First-principles data

Formula & Symmetry & System & Theory & Result & expt. \\
\hline
rhombohedral BaTiO3 & R3m & - & DFT (PBEsol) & volume 12.7 Å³ per atom & volume 12.83 Å³/atom (diffraction) \\
pyrite-type FeF2 & - & substitutional Cu on the Fe site (Cu_Fe), 1/16 substitution & DFT (PBEsol) & substitution energy 0.09 eV & - \\
cubic ZnO2 & - & (110)-oriented surface, 6.9 Å thick film & hybrid DFT (HSE06) & calculated band gap 3.26 eV & ZnO2 (Pa-3): band gap 4.5 eV (nanostructure, optical measurement) \\
Mg5NiO6 & C2/m, no. 12 & neutral interstitial H (H_i), supercell of 36 atoms & DFT (r2SCAN) & calculated widest gap near the Fermi level 1.344 eV; calculated gap between filled and empty levels 1.344 eV & - \\